DFT results

Bi2PbSnO6 [Pmm2] by PBE0 => calculated band gap 2.46 eV
WSSe, two-dimensional (2D) nanosheet, -0.8% biaxial strain in its plane by HSE06@PBE (remark: doubtful) => electron affinity (EA) 3.64 eV
CsPbI2Br [Pmmm], started as Pmmm by DFT (PBE) (remark: doubtful: it includes the strain energy of another functional's geometry) => heat of formation -1.20 eV per atom
rock-salt VC, at 3 GPa by DFT (PBE) (remark: without LO-TO splitting) => highest optical phonon frequency at Γ 552 cm^-1
ScBN2 [P3m1] by PET-OMAD-S (machine-learned potential) (remark: without LO-TO splitting) => highest optical phonon frequency at Γ 1045 cm^-1
Fe3CoB4 [Pm], -2% uniaxial strain along [001] by DFT (PBE) => atomic volume 7.9 Å³ per atom
NaCO2 [P21/c], -1% uniaxial strain along [010] by DFT (PBEsol) => electron effective mass 3.33 m_0
ordered Ge0.25Si0.75 [Pmm2], at 1 GPa by DFT-LDA => calculated band gap 0.33 eV
TaWTe4, two-dimensional (2D) nanosheet by PET-OMAD-S (machine-learned potential) => heat of formation -0.19 eV per atom
BC2N [P2221], -0.8% biaxial strain in the (010) plane by DFT (PBE) => atomic volume 5.8 Å³ per atom
HgBa2CoO4 [P4/mmm] by DFT (PBEsol) => a 3.752 Å, cell parameter along the c axis 9.916 Å, density ρ 7.117 g/cc, avg. NN distance rNN 2.148 Å, distance from cobalt to the closest atom in its first coordination shell 1.876 Å, longest Co bond length in the first coordination shell 1.876 Å
AgCuNiSn [F-43m], +1.5% biaxial strain in the (001) plane by DFT (PBE) => density of states within about 0.2 eV of the Fermi energy 0.419 states/eV per atom, mean Fermi velocity ⟨vF⟩ 8.003 10⁵ m/s, energy relative to the unstrained structure 0.678 meV atom⁻¹
CaHfRu4Ge4 [C2/m], +2.4% shear strain between [001] and [010] by MS2 => density of states within about 0.2 eV of the Fermi energy 0.494 states/eV per atom
HfCo6Ge6 [P6/mmm] by DFT (PBE) => a 5.058 Å, cell parameter along the c axis 7.782 Å, density ρ 9.322 g/cc, avg. NN distance rNN 2.456 Å
ordered In0.5Al0.5P [P3m1], -2% biaxial strain in the (11-20) plane by DFT (PBEsol) => lowest zone-centre optic mode frequency (negative when imaginary) 66.39 cm^-1, average electronic part of the relative permittivity 9.311, long-wavelength refractive index n∞ averaged over polarisation directions 3.051 [experiment: In0.5Al0.5P (alloy, F-43m): refractive index = 2.9251 (film, at 1735.21 nm, spectroscopic ellipsometry at 1.735 µm)]
HfF2I2 [Cmmm] by vdW-DF-C09 => atomic volume 30.7 Å³ per atom
LaGaO3 [Imma], +1.5% biaxial strain in the (010) plane, other dimensions held by r²SCAN+D4 => energy relative to the unstrained structure 7.216 meV atom⁻¹, mean in-plane stress (negative in compression) 6.325 GPa
LaAlO3 [I4/mcm], -3% uniaxial strain along [001] by DFT (PBE) => average transverse strain 0.903 %
In6GaAs7 [R3m] by DFT (PBE) => heat of formation -0.24 eV per atom
Co2CuAl2 [P3m1] by DFT (PBE) (remark: doubtful: it includes the strain energy of another functional's geometry) => heat of formation -0.15 eV per atom
rock-salt ZrN [Fm-3m] by SevenNet-0 (machine-learned potential) => atomic volume 12.3 Å³ per atom [experiment: volume = 11.99 Å³/atom (diffraction)]
ordered ZnS0.6Se0.4 [R3m], +2% uniaxial strain along [1-100] by DFT (PBE) => atomic volume 21.7 Å³ per atom
rock-salt ScN [Fm-3m] by hybrid DFT (HSE06) => calculated band gap 0.93 eV [experiment: band gap = 1.2 eV (rock salt, ARPES)]
ordered Ge0.5Si2.5N4 [R-3m], +2.4% biaxial strain in the (0001) plane by DFT (PBE) => a 5.695 Å, cell parameter along the c axis 13.62 Å, density ρ 4.236 g/cc, avg. NN distance rNN 1.855 Å, distance from germanium to the closest atom in its first coordination shell 1.988 Å, longest Ge bond length in the first coordination shell 1.988 Å